Re2O7 in P212121 by optB88-vdW -> atomic volume 14.5 Å^3/atom; vs lab value: volume 14.38 Å³/atom (diffraction)